{"compound": "In2AlN3", "space_group": "I-4m2, No. 119", "system": "+3.6% uniaxial strain parallel to [001]", "method": "PET-OMat-S (machine-learned potential)", "volume per atom [Å^3/atom]": 14.2}
{"compound": "TiWMoNi", "space_group": "F-43m, No. 216", "method": "DFT (PBEsol)", "volume per atom [Å^3/atom]": 14.3}
{"compound": "TaSiGe2", "space_group": "R-3m, No. 166", "method": "DFT (PBEsol)", "volume per atom [Å^3/atom]": 16.8}
{"compound": "ZnTe", "space_group": "F-43m, No. 216", "system": "+1% uniaxial strain parallel to [111]", "measured": "unstrained ZnTe (F-43m): volume 28.22 Å³/atom (diffraction)", "method": "bond-order (force field)", "volume per atom [Å^3/atom]": 27.5}